First-principles data

As measured, K1.5Na0.5SeO4 (P-3m1) has a volume of 16.29 Å³/atom (diffraction). At the r2SCAN level, glaserite-type K₁.₅Na₀.₅SeO₄ shows a volume of 16 Å³/atom.

According to PBE, NiAs-type IrSb has an energy of formation of -0.2 eV/atom.